Calculated properties

| compound | space group | system | theory | remark | cell volume per atom [Å3/atom] | experimental value |
|---|---|---|---|---|---|---|
| AsNO2F6 | C2/m | under 1 GPa pressure | rev-vdW-DF2 | - | 12.0 | - |
| TlAgTe2 | I-42d | - | PET-OMat-S (machine-learned potential) | - | 36.4 | TlAgTe2 (I-4m2): volume = 29.23 Å³/atom (diffraction) |
| Ni2CoTi | P4/mmm | - | LAK | doubtful | 12.1 | - |
| Ti3MoSi4C8 | R3m | - | DFT (r2SCAN) | - | 11.7 | - |